| Formula | Space group | System | Theory | Remark | Mean atomic volume [Å3/atom] | experimental value |
|---|---|---|---|---|---|---|
| Sr4Pd8Bi3Sb | Fmm2 | +1.5% (010) biaxial strain | DFT-r2SCAN | - | 24.7 | - |
| Sc4AuAg2Cd | R-3m | uniaxial strain ε = +1% along [0001] | DFT-r2SCAN | - | 20.3 | - |
| Y3Pd2Al7 | R-3m | - | DFT-r2SCAN | - | 18.8 | - |
| ramsdellite-type titanium(IV) oxide | - | - | GFN1-xTB (tight binding) | - | 9.8 | volume = 11.43 Å³/atom (diffraction) |
| CsMg4SbAs2 | P4/mmm | +1% (100) biaxial strain | DFT-PBEsol | - | 28.6 | - |
| WAs2 | C2/m | - | DFT (LDA) | - | 16.4 | - |
| VW3Se8 | Imm2 | - | r2SCAN+D3(BJ) | - | 20.3 | - |
| Sb2STe2 | P2/m | - | SevenNet-0+D3(BJ) (machine-learned potential) | - | 28.9 | - |
| BePb5S4Te2 | P3m1 | - | PET-MAD-S 1.6 (machine-learned potential) | - | 34.3 | - |
| Ga6AlN3P4 | R3m | - | PET-OMat-S (machine-learned potential) | - | 16.7 | - |
| TiNiGe | P-62m | under 5 GPa pressure | N12 | - | 13.1 | - |
| calcium difluoride | Pnma | - | DFT-PBEsol | - | 12.2 | CaF2 (Fm-3m): volume = 13.58 Å³/atom (diffraction) |
| Al7N2P2As3 | Cm | - | DFT-r2SCAN | - | 17.8 | - |
| Na2ZnSiTe4 | I-4 | - | optB88-vdW+U | - | 32.7 | - |
| Zn3Hg5Se4Te4 | Cm | P1-type order, 50% pairs of dissimilar atoms | Stillinger-Weber (force field) | - | 28.6 | - |
| hcp aluminium | P63/mmc | uniaxial strain ε = -1.6% along [0001] | DFT (LDA) | doubtful: the k-mesh, or the interpolation on it, may be too coarse | 15.7 | unstrained Al (Fm-3m): volume = 16.41 Å³/atom (diffraction) |
| wolframite-type magnesium wolframate | - | uniaxial strain ε = -1% along [010] | SCAN | - | 10.8 | unstrained MgWO4 (P2/c): volume = 11.00 Å³/atom (diffraction) |
| Zr2FeIr2CoAl2 | P-4m2 | - | DFT-HSE06 | - | 14.9 | - |
| HfNi6Ge6 | P6/mmm | +1.5% (0001) biaxial strain | DFT-r2SCAN | - | 13.5 | - |
| AuAlF5 | P4/n | - | rVV10 | - | 14.6 | - |
| V2Se3SH2 | Cm | - | rev-vdW-DF2 | - | 14.6 | - |
| Pd6Cu2B | Fm-3m | +2% (001) biaxial strain | DFT-PBEsol | - | 13.6 | - |
| HfSc5Ru8In2 | P2/m | - | MACE-MPA-0 (machine-learned potential) | - | 16.7 | - |
| LaCdIn2Al4 | P4/mmm | uniaxial strain ε = +3% along [110] | DFT-r2SCAN | - | 23.4 | - |
| In6AlAs6P | R3m | - | SevenNet-l3i5 (machine-learned potential) | - | 28.3 | - |
| RbLiHgSe2 | I-4m2 | - | DFT (LDA) | - | 24.7 | - |
| hexagonal strontium nickelate | - | +2.4% (11-20) biaxial strain | PET-MAD-S 1.6 (machine-learned potential) | - | 12.4 | - |
| CoNiAgSb4 | C2/m | - | PET-OMat-S (machine-learned potential) | - | 21.0 | - |
| KInF3 | R-3 | - | DFT-PBEsol | - | 18.4 | - |
| Lu2GeO2 | I4/mmm | - | MACE-MPA-0 (machine-learned potential) | - | 16.8 | - |
| SnGeSi4N8 | Pm | uniaxial strain ε = +0.5% along [100] | DFT-PBEsol | - | 11.7 | - |
| SnPb2TeO4Br2 | Amm2 | +2.4% (100) biaxial strain | r2SCAN+SOC | - | 21.1 | - |